Simulation summary

* V₃Fe₂Pt (P3m1, No. 156): r2SCAN (remark: doubtful) ΔH_f 0.05 eV per atom
* CsAsH (C2/m, No. 12): r2SCAN lattice parameter along the a axis 12.16 Å, unit cell dimension b 5.702 Å, lattice parameter c 5.136 Å, density ρ 3.897 g/cm³, average nearest-neighbor distance ⟨d_NN⟩ 2.064 Å, conventional unit-cell parameter β 91.24 °
* N (P6₃/mmc, No. 194), +2% biaxial (0001) strain at constant perpendicular cell length: rev-vdW-DF2 average electron effective mass 1.89 m_e
* Co₂Pt (P3̄m1, No. 164), biaxial ε_∥ = -1%, (0001) plane: MEAM (force field) atomic volume 12.6 Å^3/atom
* Pb₇S₅Se₂ (C2/m, No. 12): HSE06 calculated E_g (direct) 0.842 eV
* Fe2Pt (C2/m): PET-OMat-S (machine-learned potential) atomic volume 13.4 Å^3/atom
* Bi₂Sb₂Te₃S₃ (Pm, No. 6): rVV10 atomic volume 30.7 Å^3/atom
* Ba₂Mg₂AsSbF₂ (P4mm, No. 99): PET-MAD-S 1.6 (machine-learned potential) (remark: without LO-TO splitting) highest optical phonon frequency at Γ 305 cm-1
* CSe₂ (P4₂/mnm, No. 136), p = 0.5 GPa, P41212 before relaxation: HSE06+D3 calculated VBM–CBM gap 2.81 eV
* Nb3MoSe2Te6 (P3m1): r2SCAN+rVV10 lattice parameter along the a axis 3.592 Å, lattice parameter c 27.48 Å, density ρ 7.020 g/cm³, average nearest-neighbor distance ⟨d_NN⟩ 2.733 Å, minimum first-shell coordination distance d_min of Te 2.729 Å, largest Te–ligand distance in the first coordination shell 2.788 Å
* Ag₂Cu₃ (I4/mmm, No. 139): PET-MAD-S 1.6 (machine-learned potential) isotropic shear modulus μ (Hill approximation) 44.77 GPa, Hill-averaged Young's modulus 118.9 GPa, C11 186.1 GPa, C12 68.78 GPa, C13 101.2 GPa, C33 125.7 GPa
* ordered Sn₀.₇₅Ge₀.₂₅O₂ (Pmmm, No. 47), +1% biaxial (010) strain at constant perpendicular cell length: mBJ calculated E_g (direct) 2.247 eV
* Mn₂FePtPd₂ (P4mm, No. 99), under uniaxial strain of +3% in the [110] direction: PBEsol (remark: not the ground state) 589 nm reflectivity 54.77 %, n(589 nm) 2.790, imaginary part of the refractive index at 589 nm 3.211, n(193 nm) 1.040, imaginary part of the refractive index at 193 nm 1.725
* L12 HfIr₃, pressurized to 2 GPa: BEEF-vdW DOS within ~0.2 eV of E_F 0.739 states/eV per atom, average band velocity magnitude at E_F 4.732 10⁵ m/s, isotropic shear modulus μ (Hill approximation) 157.1 GPa, Hill-averaged Young's modulus 396.6 GPa, C11 414.7 GPa, C12 210.1 GPa
* K2NaYCl6 (R-3), -3% biaxial strain in the (0001) plane: HSE06 onset energy of strong light absorption (abs. coeff. 10/μm) 6.976 eV, 589 nm reflectivity 5.745 %, n(589 nm) 1.631, imaginary part of the refractive index at 589 nm 0.000, n(193 nm) 2.001, imaginary part of the refractive index at 193 nm 0.000
* SrAuSn2 (Cmcm), -2% uniaxial strain along [100]: PBEsol DOS within ~0.2 eV of E_F 0.341 states/eV per atom, strain energy 1.317 meV/atom, uniaxial stress (+ tensile, − compressive) -0.715 GPa
* Co₂Ga₂Se₅ (P3̄m1, No. 164), pressurized to 4.5 GPa: v2-sregTM magnetic moment per atom 0.22 μ_B/atom
* SrTlO₆I (P312, No. 149): r2SCAN-L average electron effective mass 0.44 m_e
* ZnHfO₃ (R3c, No. 161): PET-OMat-S (machine-learned potential) C44 76.16 GPa, ν (Hill average) 0.288, speed of sound (longitudinal, polycrystalline) 5.646 km s⁻¹, transverse sound velocity v_t of the polycrystalline aggregate 3.081 km s⁻¹, θ_D from the mean sound velocity 448.5 K
* Sn₃CdS₄ (Pm3̄m, No. 221), biaxial ε_∥ = -1.6%, (001) plane: MACE-MPA-0 (machine-learned potential) atomic volume 23.6 Å^3/atom
* SnCdGe2As4 (P1): PBEsol ΔH_f 0.04 eV per atom
* C2H4O2SSe (Pc), at 3 GPa: r2SCAN+D3(BJ) largest O–ligand distance in the first coordination shell 1.447 Å, dilatation ΔV/V -11.80 %
* CrPt₃Se₈ (C2/m, No. 12): PBEsol+SOC magnetic moment per atom 0.23 μ_B/atom
* 3R-CaSi₂: PBEsol atomic volume 21.9 Å^3/atom [observed: CaSi2 (P-3m1): volume 22.25 Å³/atom (diffraction)]
* Li₃AsO₄ (P4̄3n, No. 218), +3% biaxial (001) strain at constant perpendicular cell length: PET-OMAD-S (machine-learned potential) strain energy 8.261 meV/atom, mean in-plane stress σ_∥ (positive = tensile) 3.920 GPa
* K₂Ti₄O₉ (C2/m, No. 12): r2SCAN average electron effective mass 2.53 m_e
* AgInSnTe4 (I-4): MACE-MPA-0 (machine-learned potential) atomic volume 36.0 Å^3/atom
* BaMg₂Cu₃ (P4/mmm, No. 123): HSE06 calculated VBM–CBM gap 0.00 eV
* ScPd₆Ge₂ (P6̄2m, No. 189): PBEsol C33 170.6 GPa, C44 54.62 GPa, ν (Hill average) 0.371, speed of sound (longitudinal, polycrystalline) 4.678 km s⁻¹, transverse sound velocity v_t of the polycrystalline aggregate 2.119 km s⁻¹, θ_D from the mean sound velocity 288.0 K
* Fe₇Pt (Pmmm, No. 47), constrained to the Fe₇Ni lattice: LDA calculated VBM–CBM gap 0.00 eV
* ordered PbS₀.₂₅Se₀.₇₅ (P4/mmm, No. 123): r2SCAN calculated VBM–CBM gap 0.48 eV
* Co₂WGe₂ (I4/mmm, No. 139): HSE06 (remark: without LO-TO splitting) highest optical phonon frequency at Γ 376 cm-1